DFT results

PET-OMat-S (machine-learned potential) run on orthorhombic Ga3AlAs3N [No. 25], on the lattice of Ga3AlP3N (remark: without LO-TO splitting) finished: highest phonon wavenumber at q = 0 (without LO–TO splitting) = 523 1/cm
HSE06 run on CaLaAlSi [Amm2] finished: near-Fermi-level density of states (DOS, window half-width ≈ 0.4 eV) = 0.415 states/eV per atom
HSE06 run on ZrCu2Ga [P63/mmc], on the lattice of ZrCu2Sn finished: near-Fermi-level density of states (DOS, window half-width ≈ 0.2 eV) = 0.388 states/eV per atom
SevenNet-0 (machine-learned potential) run on tetragonal SnPb2CGe2 [No. 119] (remark: doubtful: it relaxed to a cell whose proportions differ from the given one's by over 8%; without LO-TO splitting) finished: highest phonon wavenumber at q = 0 (without LO–TO splitting) = 400 1/cm
r²SCAN+D3(BJ) run on orthorhombic R-12 [No. 43] finished: unit cell dimension a = 10.26 Å, lattice parameter b = 14.96 Å, c-axis length = 5.090 Å, volumetric mass density = 2.056 g cm⁻³, average distance from each atom to its closest neighbor = 1.506 Å, minimum first-shell distance around F = 1.335 Å; vs measured: a = 10.168, b = 14.964, c = 5.1 Å (1.5 K, powder neutron diffraction, on the paper's own axes)
HSE06 run on cubic ordered Al0.25In0.75P [No. 221] finished: formation enthalpy = -0.05 eV atom⁻¹
PBEsol run on tetragonal KMnTe2 [No. 119] finished: near-Fermi-level density of states (DOS, window half-width ≈ 0.2 eV) = 0.406 states/eV per atom, average electron speed at the Fermi level = 3.984 10⁵ m/s, electron spin polarization in an energy window around EF = 99.85 %, largest single-site spin moment (m_max) = 3.809 Bohr magnetons
BEEF-vdW run on monoclinic NiPdAg2O4 [No. 10], +2% biaxial strain in the (001) plane finished: ΔE vs. the undeformed cell = 4.940 meV per atom, ⟨σ∥⟩ (tension positive) = 3.007 GPa
SCAN+rVV10 run on trigonal Sr2CdI6 [No. 162], at 1.5 GPa finished: V/N = 39.3 Å3/atom
r²SCAN+rVV10+SOC run on rhombohedral chromium diselenide [No. 166] finished: near-Fermi-level density of states (DOS, window half-width ≈ 0.2 eV) = 0.537 states/eV per atom, largest single-site spin moment (m_max) = 2.853 Bohr magnetons, largest orbital moment magnitude on any atom = 0.018 Bohr magnetons
SG4 run on monoclinic CoAl7 [No. 10] finished: V/N = 14.8 Å3/atom
r²SCAN+rVV10+SOC run on orthorhombic YNiB2 [No. 38], at 4 GPa finished: V/N = 13.2 Å3/atom
evGW0@PBEsol run on chalcopyrite MgSiN2 [I-42d], at 10 GPa finished: theoretical direct gap Eg,dir = 5.153 eV; vs measured: MgSiN2 (Pna21): smallest direct gap 6.35 eV (film, optical transmittance)
PET-OMAD-S+D3(BJ) (machine-learned potential) run on orthorhombic MgCd2Zn3Se6 [No. 25] finished: formation enthalpy = -0.65 eV atom⁻¹
PBEsol run on cubic V3PdN [No. 221] finished: near-Fermi-level density of states (DOS, window half-width ≈ 0.2 eV) = 0.946 states/eV per atom, Voigt–Reuss–Hill shear modulus = 116.7 GPa, E_VRH = 303.5 GPa, second-order elastic constant C11 = 438.0 GPa, second-order elastic constant C12 = 160.2 GPa, second-order elastic constant C44 = 103.9 GPa
r2SCAN run on tetragonal Rh2PtIn [No. 139] finished: intrinsic resistivity at 300 K = 58.7 μΩ-cm
WC run on ThCr2Si2-type LaCo2Si2 finished: V/N = 15.7 Å3/atom; vs measured: volume 16.27 Å³/atom (diffraction)
PBEsol run on cubic Hf2RuRh [No. 225] finished: V/N = 16.6 Å3/atom
r2SCAN run on tetragonal ordered K1.5Rb0.5S [No. 115], at 0.5 GPa (remark: without LO-TO splitting) finished: highest phonon wavenumber at q = 0 (without LO–TO splitting) = 193 1/cm
r²SCAN+rVV10 run on orthorhombic Mg2CdAu3Zn2 [No. 71] finished: formation enthalpy = -0.33 eV atom⁻¹
LAK run on layered LiRhO2 [No. 166] finished: formation enthalpy = -1.58 eV atom⁻¹
r²SCAN+rVV10 run on tetragonal HfPd [No. 129] finished: near-Fermi-level density of states (DOS, window half-width ≈ 0.2 eV) = 0.740 states/eV per atom
PBEsol run on orthorhombic Fe4PtNi [No. 65] finished: lowest ω_opt(Γ) (< 0 if imaginary) = 111.6 1/cm
r2SCAN run on monoclinic CuAg2Al3O6 [No. 12] finished: volumetric mass density = 5.944 g cm⁻³, average distance from each atom to its closest neighbor = 1.930 Å, unit cell dimension a = 4.967 Å, lattice parameter b = 8.591 Å, c-axis length = 6.192 Å, conventional unit-cell parameter β = 105.3 degrees
HSE06 run on tetragonal Al3BN2P2 [No. 115], +2.4% biaxial strain in the (001) plane finished: lowest ω_opt(Γ) (< 0 if imaginary) = 188.3 1/cm
MACE-MPA-0 (machine-learned potential) run on tetragonal Mg2WCu3 [No. 123] finished: Voigt–Reuss–Hill shear modulus = 45.54 GPa, E_VRH = 120.5 GPa, second-order elastic constant C11 = 196.5 GPa, second-order elastic constant C12 = 62.35 GPa, second-order elastic constant C13 = 98.85 GPa, second-order elastic constant C33 = 121.9 GPa
LDA run on hexagonal Ba2Ga3Si [No. 191], -3% biaxial strain in the (11-20) plane finished: near-Fermi-level density of states (DOS, window half-width ≈ 0.4 eV) = 0.487 states/eV per atom
LDA run on hexagonal HfZrCSe [No. 186], on the lattice of HfZrCS finished: near-Fermi-level density of states (DOS, window half-width ≈ 0.2 eV) = 0.176 states/eV per atom
LDA run on CdHg4Se5 [Imm2] finished: theoretical bandgap = 0.00 eV
PBEsol run on YCuGa5 [P4/mmm] finished: V/N = 17.5 Å3/atom
AM05 run on trigonal Mg4CdZnO6 [No. 164] finished: formation enthalpy = -2.22 eV atom⁻¹
rigid-ion Morse (force field) run on orthorhombic MgZr2O5 [No. 63] finished: Debye temperature derived from elastic moduli = 554.4 K